At the r2SCAN level, La2PtSi2 in C2/m shows a ΔH_f of -1.01 eV/atom.
According to HSE06+D3, CuGa2AsS2 in I-4m2, No. 119 has a ΔH_f of -0.59 eV/atom.
At the r2SCAN level, Sc4GeTe4 in I4/m, No. 87 shows a ΔH_f of -1.20 eV/atom.
At the HSE06 level, double perovskite Sr2YSbO6 shows a ΔH_f of -2.75 eV/atom.
At the r2SCAN level, rock-salt yttrium monoarsenide in Fm-3m, No. 225 shows a ΔH_f of -1.82 eV/atom. Experiment gives it a formation enthalpy of -324 kJ/mol, or -1.68 eV/atom (298 K, thermochemical tables).
According to r²SCAN+rVV10, MnCo8 in I4/mmm, No. 139 has a ΔH_f of -0.01 eV/atom.
According to r2SCAN, ThCd3 in P63/mmc, No. 194 has a ΔH_f of -0.19 eV/atom.
At the r2SCAN level, Hf3MoC4 in R-3m, No. 166 shows a ΔH_f of -0.80 eV/atom.
At the r2SCAN level, Mn5O8 in C2/m, No. 12 shows a ΔH_f of -2.08 eV/atom.
At the r²SCAN+rVV10 level, MgCd4O5 in I-4, No. 82 shows a ΔH_f of -1.52 eV/atom.
At the r2SCAN level, CuMn2O6 in P-31m, No. 162 shows a ΔH_f of -1.40 eV/atom.
At the r2SCAN level, Ho3FeO6 in R-3, No. 148 shows a ΔH_f of -3.36 eV/atom.
At the r²SCAN+rVV10 level, NiMnIn2O6 in P21/c shows a ΔH_f of -1.81 eV/atom.
According to r2SCAN, Li3Pd4Sn11 in Amm2, No. 38 has a ΔH_f of -0.32 eV/atom.
At the r2SCAN level, Mo2CdC in P63/mmc, No. 194 shows a ΔH_f of 0.06 eV/atom.
According to vdW-DF3-opt2, Sc4NCl5 in C2/m, No. 12 has a ΔH_f of -2.11 eV/atom.